DFT results

We ran DFT (LDA) on tetragonal In2AsP in P4/mmm (remark: doubtful) and found that its mean Fermi velocity is 6.673 10⁵ m/s.
We ran HSE06@PBE on MgCd2Se3 in P3m1 and found that its computed band gap is 1.87 eV.
When rhombohedral FrCrF6 in R-3m (opposite spins on successive (0001) layers) is calculated with DFT-PBEsol, the magnetic moment is 0.00 μB/atom.
We ran DFT-r2SCAN on orthorhombic GaBPAs in Pmm2 and found that its hole mass (harmonic mean over directions) is 0.216 m_e.
We ran SOGGA on TiNb2WCo2 in I4mm (+1.5% biaxial strain in the (001) plane) and found that its density of states within about 0.4 eV of the Fermi level is 1.137 states/eV per atom.
When Co3Ni2 in P4/mmm (+2.25% biaxial strain in the (110) plane) is calculated with DFT-PBEsol, the strain normal to the (110) plane is -2.714 %.
When BaSrCu2O8 in P1 is calculated with DFT-PBEsol, the formation energy is -1.24 eV/atom.
We ran DFT-r2SCAN on trigonal Au5In2Sb2 in P-3m1 (remark: doubtful) and found that its density of states within about 0.2 eV of the Fermi level is 0.385 states/eV per atom.
When trigonal NaTiS2 in P-3m1 (at p = 5 GPa) is calculated with AM05, the volume is 16.7 Å³/atom. Experimentally, NaTiS2 (R-3m) at ambient pressure has a volume of 17.87 Å³/atom (diffraction).
We ran rev-vdW-DF2 on Sn3S3Se2Te in P3m1 (+0.8% biaxial strain in the (0001) plane) (remark: doubtful: the average over energy may be far from the value at the Fermi level itself, and can even change the other way) and found that its density of states within about 0.2 eV of the Fermi level is 0.184 states/eV per atom.
When cubic Sr2ZrTaO6 in Fm-3m is calculated with DFT-r2SCAN, the bulk modulus is 181 GPa.
We ran RS-DDH on orthorhombic Cs3KRb2O6 in Imm2 and found that its computed band gap is 4.48 eV.
We ran DFT-r2SCAN on monoclinic ScGa2AlN4 in Pm and found that its volume is 11.9 Å³/atom.
We ran PET-OMat-S (machine-learned potential) on tetragonal HfAlPd6 in P4/mmm and found that its bulk modulus is 166 GPa.
We ran MACE-MPA-0 (machine-learned potential) on trigonal Ti3MoRh2 in P-3m1 and found that its formation energy is -0.63 eV/atom.
When tetragonal LaCrSi in P4/nmm is calculated with DFT-r2SCAN, the computed band gap is 0.00 eV.
When tetragonal NdBiSbO4Cl in I4/mmm is calculated with MACE-MPA-0 (machine-learned potential), the formation energy is -2.15 eV/atom.
We ran MEAM (force field) on tetragonal Fe3Pd5 in P4/mmm (remark: without LO-TO splitting) and found that its highest zone-center phonon is 186 cm-1.
When Ru2Ni in Cmcm is calculated with MACE-MPA-0 (machine-learned potential) (remark: without LO-TO splitting), the highest zone-center phonon is 201 cm-1.
When monoclinic C4H9PO4Se in Pc is calculated with DD-r2SCANH, the computed smallest direct gap is 7.119 eV.
When La2MnFeO6 in R-3 is calculated with DFT-r2SCAN, the density is 6.842 g/cm³, the mean distance to the nearest neighbour is 2.035 Å, the lattice constant a is 5.574 Å, the lattice constant c is 13.12 Å and the mean distance from the Mn site to its 6 nearest neighbours is 1.921 Å.
When monoclinic Te2O2SeS in Pm is calculated with CAM-B3LYP, the onset of strong absorption (10 per μm) is 5.635 eV, the reflectance at 589 nm is 18.73 %, the refractive index at 589 nm is 2.526, the extinction coefficient at 589 nm is 0.000, the refractive index at 193 nm is 4.303 and the extinction coefficient at 193 nm is 1.389.
When trigonal BaAl2Zr2O8 in P-3 is calculated with DFT-r2SCAN, the lattice constant a is 5.692 Å, the lattice constant c is 8.223 Å, the density is 3.611 g/cm³ and the mean distance to the nearest neighbour is 1.856 Å.
We ran MACE-MPA-0 (machine-learned potential) on Zr5Au3 in P4/mmm and found that its volume is 20.9 Å³/atom.
When orthorhombic BeSiN2 (+1.5% (001) biaxial strain) is calculated with DFT-r2SCAN, the electron effective mass is 0.48 m_e.
We ran PBEsol+SOC on hexagonal MgB2 and found that its density of states within about 0.2 eV of the Fermi level is 0.232 states/eV per atom.
We ran DFT-r2SCAN on Sc4GaN5 in I4/m and found that its volume is 11.1 Å³/atom.
We ran DFT-PBEsol on orthorhombic Ag7Al in Pmmm and found that its elastic Debye temperature is 234.8 K.
When orthorhombic NbMoPtAl5 in Pmm2 is calculated with DFT-r2SCAN, the formation energy is -0.52 eV/atom.
We ran rVV10 on monoclinic ZrSi3S8 in P2/m and found that its energy relative to the P-3m1 order is -24.44 meV/atom.
When cadmium dolomite (MgCdC2O6) (under uniaxial strain of -1.5% in the [11-20] direction) is calculated with DFT-HSE06, the electron effective mass is 0.92 m_e.
When tetragonal NpSbSe in P4/nmm is calculated with DFT-PBEsol, the magnetic moment is 1.27 μB/atom.